DFT results

formula, symmetry, system, functional, computed lowest direct bandgap [eV], measured
chalcopyrite zinc silicon diarsenide, -, -, GGA-PBEsol, 1.03, "smallest direct gap 2.13 eV (chalcopyrite, 298 K)"
marcasite-type ruthenium diphosphide, Pnnm, r2SCAN-optimized structure, G0W0 from HSE06, 1.60, -
cervantite (antimony dioxide), -, -, B3LYP, 3.54, "band gap 3.26 eV (powder, UV-vis absorption at room temperature)"
orthorhombic CsBi3Se5, Pnma, -, r2SCAN0, 2.39, -
alpha-potassium lutetium double tungstate, -, -, "r2SCAN, corrected for spin-orbit coupling", 3.96, -
β-gallium monosulfide, -, r2SCAN+rVV10 optimized structure, QSGW with the vertex, 3.36, smallest direct gap 3.05 eV
monoclinic europium(III) tungstate, C2/c, -, HSEsol, 3.45, -
2H-tungsten(IV) selenide, -, r2SCAN+rVV10 optimized structure, DD-r2SCANH with spin-orbit coupling, 1.72, smallest direct gap 1.73 eV (2H)
cubic zinc disulfide, Pa-3, r2SCAN-optimized structure, QSGW with the vertex, 3.36, -
defect chalcopyrite zinc indium telluride, -, r2SCAN+rVV10 optimized structure, QSGW, 2.17, smallest direct gap 1.87 eV (reflectivity)
orthorhombic Cs3Cu2I5, Pnma, -, B3LYP, 3.89, "optical gap 4.25 eV (as the lowest-energy peak, at 10 K, by photoluminescence excitation spectroscopy, on a single crystal)"
sulvanite Cu3VS4, P-43m, on the r2SCAN structure, HSE06 with spin-orbit coupling, 2.38, -